First-principles data

MS2 predicts that Ni<sub>2</sub>GeSi (P2<sub>1</sub>/m) (at p = 2.5 GPa) has a near-Fermi-level density of states (DOS, window half-width ≈ 0.2 eV) of 0.273 states/eV per atom.
vdW-DF-C09 gives CuO (cupric oxide) (P6<sub>3</sub>mc) a near-Fermi-level density of states (DOS, window half-width ≈ 0.2 eV) of 1.092 states/eV per atom and an avg. Fermi velocity v<sub>F</sub> of 2.461 10⁵ m/s.
PBE predicts that TiMoN<sub>2</sub> (titanium molybdenum nitride) (P-6m2) (in the ZrMoN<sub>2</sub> lattice) has a near-Fermi-level density of states (DOS, window half-width ≈ 0.2 eV) of 0.266 states/eV per atom and an avg. Fermi velocity v<sub>F</sub> of 1.914 10⁵ m/s.
r²SCAN predicts that ZrMoRu<sub>2</sub>N<sub>2</sub> (zirconium molybdenum ruthenium nitride) (P4mm) has a near-Fermi-level density of states (DOS, window half-width ≈ 0.2 eV) of 0.759 states/eV per atom.
PBEsol predicts that Ru<sub>4</sub>HfTiSi<sub>4</sub> (ruthenium hafnium titanium silicide) (P4/mmm) has a near-Fermi-level density of states (DOS, window half-width ≈ 0.2 eV) of 0.514 states/eV per atom.
r²SCAN gives ZrTaWSi<sub>6</sub> (zirconium tantalum tungsten silicide) (P2) a near-Fermi-level density of states (DOS, window half-width ≈ 0.2 eV) of 0.287 states/eV per atom.
BLYP gives HfTa3NbC5 (I4mm) (-1.5% biaxial strain in the (100) plane) a near-Fermi-level density of states (DOS, window half-width ≈ 0.2 eV) of 0.307 states/eV per atom.
PBE predicts that the Ag-Cu-Sn compound Ag<sub>5</sub>CuSn<sub>2</sub> (Pmm2) (+3% uniaxial strain parallel to [100]) has a near-Fermi-level density of states (DOS, window half-width ≈ 0.2 eV) of 0.292 states/eV per atom and a σ<sub>uniaxial</sub> (tensile > 0) of 1.633 GPa.
BLYP gives the Mn-Fe-Co-Ni compound MnFeCoNi<sub>5</sub> (Pmm2) a near-Fermi-level density of states (DOS, window half-width ≈ 0.2 eV) of 0.777 states/eV per atom, a spin polarization around the Fermi energy of -14.75 % and a highest spin moment of any atom of 3.101 μ_B.
PBEsol gives a 2D sheet of Mo2ReS5Se (uniaxial strain of -1% parallel to the shortest primitive vector) a near-Fermi-level density of states (DOS, window half-width ≈ 0.2 eV) of 0.500 states/eV per atom, a strain energy of 1.270 meV atom⁻¹ and a uniaxial membrane stress (negative in compression) of -1.048 N/m.
LDA predicts that Ti<sub>2</sub>SiGe (Pmmm) (biaxially strained by +2.4% in the (100) plane, cell otherwise fixed) has a near-Fermi-level density of states (DOS, window half-width ≈ 0.2 eV) of 0.610 states/eV per atom, a strain energy of 15.35 meV atom⁻¹ and a ⟨σ<sub>∥</sub>⟩ (tension positive) of 6.602 GPa.
PBEsol gives HgZnTe<sub>2</sub> (mercury zinc telluride) (R-3m) a near-Fermi-level density of states (DOS, window half-width ≈ 0.2 eV) of 0.573 states/eV per atom and an avg. Fermi velocity v<sub>F</sub> of 6.625 10⁵ m/s.
SCAN predicts that NaInO<sub>2</sub> (sodium indate) (P4mm) (in the CuInO<sub>2</sub> lattice) (remark: doubtful) has a near-Fermi-level density of states (DOS, window half-width ≈ 0.2 eV) of 0.055 states/eV per atom.
PBE+D3 predicts that Mg (magnesium) (R-3m) has a near-Fermi-level density of states (DOS, window half-width ≈ 0.2 eV) of 0.343 states/eV per atom and a structural energy difference ΔE relative to the hcp phase of 5.64 meV atom⁻¹.
r²SCAN gives C15 CaPd2 (Fd-3m) (at 4 GPa) a near-Fermi-level density of states (DOS, window half-width ≈ 0.2 eV) of 0.493 states/eV per atom and a T<sub>m</sub> of 1701 K. When CaPd2 (Fd-3m) at ambient pressure is measured, the melting point is 1573 K.
LDA gives TiMoSi<sub>2</sub> (titanium molybdenum silicide) (Pmm2) (biaxially strained by +1.5% in the (001) plane) a near-Fermi-level density of states (DOS, window half-width ≈ 0.2 eV) of 0.460 states/eV per atom, an avg. Fermi velocity v<sub>F</sub> of 5.315 10⁵ m/s, a strain energy of 6.309 meV atom⁻¹ and a ⟨σ<sub>∥</sub>⟩ (tension positive) of 4.911 GPa.
LDA gives CoNiSi<sub>4</sub> (cobalt nickel silicide) (P4/mmm) (biaxially strained by +2% in the (001) plane, cell otherwise fixed) a near-Fermi-level density of states (DOS, window half-width ≈ 0.2 eV) of 0.200 states/eV per atom.
PBE predicts that the Ni-Fe compound NiFe (R-3m) (biaxially strained by +0.5% in the (0001) plane) has a near-Fermi-level density of states (DOS, window half-width ≈ 0.2 eV) of 0.892 states/eV per atom, an avg. Fermi velocity v<sub>F</sub> of 3.462 10⁵ m/s, a spin polarization around the Fermi energy of -50.61 % and a highest spin moment of any atom of 2.453 μ_B. Experiment gives unstrained NiFe (alloy, Fm-3m) an ordered moment of 2.6 μB (for Fe, neutron diffuse scattering).
LDA (VWN) gives W<sub>2</sub>C (ditungsten carbide) (Pnnm) a near-Fermi-level density of states (DOS, window half-width ≈ 0.2 eV) of 0.508 states/eV per atom.
PBEsol+D3 predicts that CuPt-ordered Ga2AsSb (R3m) (-1.5% uniaxial strain along [0001], other dimensions held) has a near-Fermi-level density of states (DOS, window half-width ≈ 0.2 eV) of 0.025 states/eV per atom.
rev-vdW-DF2 predicts that the Mo-W compound MoW<sub>2</sub> (P-3m1) (in the TiW<sub>2</sub> lattice) has a near-Fermi-level density of states (DOS, window half-width ≈ 0.2 eV) of 0.501 states/eV per atom and an avg. Fermi velocity v<sub>F</sub> of 8.032 10⁵ m/s.
r²SCAN+rVV10 gives MnP-type palladium monogermanide (-0.75% uniaxial strain parallel to [001]) (remark: doubtful: the k-mesh, or the interpolation on it, may be too coarse) a near-Fermi-level density of states (DOS, window half-width ≈ 0.2 eV) of 0.234 states/eV per atom.
LAK gives CdBe<sub>4</sub>S<sub>4</sub>Te (R3m) a near-Fermi-level density of states (DOS, window half-width ≈ 0.2 eV) of 0.105 states/eV per atom.
PBEsol+D3 gives B1 aluminum arsenide a near-Fermi-level density of states (DOS, window half-width ≈ 0.2 eV) of 0.384 states/eV per atom and an avg. Fermi velocity v<sub>F</sub> of 7.646 10⁵ m/s.
LDA predicts that the Co-Fe-Pt-Ni compound CoFePt<sub>2</sub>Ni<sub>4</sub> (Pmmm) (biaxially strained by +0.8% in the (001) plane) has a near-Fermi-level density of states (DOS, window half-width ≈ 0.2 eV) of 1.341 states/eV per atom, a spin polarization around the Fermi energy of -59.86 %, a highest spin moment of any atom of 2.709 μ_B, a strain energy of 1.242 meV atom⁻¹ and a ⟨σ<sub>∥</sub>⟩ (tension positive) of 2.455 GPa.
r²SCAN+rVV10 gives the Ta-Cu-Rh-Co compound TaCuRhCo (Pmmm) (at p = 7.5 GPa) a near-Fermi-level density of states (DOS, window half-width ≈ 0.2 eV) of 0.169 states/eV per atom and an avg. Fermi velocity v<sub>F</sub> of 4.975 10⁵ m/s.
LDA gives HfTiVN3 (P3m1) (at 8 GPa) a near-Fermi-level density of states (DOS, window half-width ≈ 0.2 eV) of 0.480 states/eV per atom.
PBE+D3(BJ) predicts that NbMoS<sub>2</sub>Se<sub>2</sub> (P-6m2) has a near-Fermi-level density of states (DOS, window half-width ≈ 0.2 eV) of 0.496 states/eV per atom.
PBE gives Zn<sub>3</sub>Ge<sub>2</sub> (zinc germanide) (P4/mbm) (remark: doubtful) a near-Fermi-level density of states (DOS, window half-width ≈ 0.2 eV) of 0.509 states/eV per atom.
WC gives NbSiC<sub>2</sub> (P3m1) (biaxially strained by -1% in the (0001) plane) a near-Fermi-level density of states (DOS, window half-width ≈ 0.2 eV) of 0.414 states/eV per atom.
LDA predicts that AgCuNiSn (Pmn21) has a near-Fermi-level density of states (DOS, window half-width ≈ 0.2 eV) of 0.396 states/eV per atom.
PBE gives rhombohedral LaFeO3 (R-3c) a near-Fermi-level density of states (DOS, window half-width ≈ 0.2 eV) of 0.543 states/eV per atom and a highest spin moment of any atom of 2.692 μ_B. In experiments on LaFeO3 (Pnma), the ordered moment is 4.4 μB (for Fe, 110 K, neutron powder diffraction).